YScAlN3 in Cm, no. 8 | DFT-PBEsol | average electron effective mass 0.22 m₀
Zn3InGaO6 in R3m, no. 160 | DFT-PBE | average electron effective mass 0.17 m₀; vs measured: Zn3InGaO6 (R-3m): electron mass 0.2 m_e (Seebeck coefficient against carrier density)
NaCl-type strontium sulfide, at 6 GPa | DFT-PBEsol | average electron effective mass 0.37 m₀
Ge3Si3N8 in R3, no. 146 | DFT-PBEsol | average electron effective mass 0.35 m₀
PtPdF8 in C2, no. 5, ε = +1% along [100], all other strain components zero | DFT-PBE (remark: doubtful: the k-points may have missed a band edge, or a crossing of bands) | average electron effective mass 3.47 m₀
W3MoS8 in Imm2, no. 44, (010) biaxial strain, ε = +1% | DFT-r2SCAN (remark: doubtful) | average electron effective mass 0.56 m₀
CsLiCrO4 in F-43m, +3% biaxial strain in the (111) plane | AM05 | average electron effective mass 3.71 m₀
Y3AlO6 in R3, no. 146 | DFT-PBE | average electron effective mass 0.53 m₀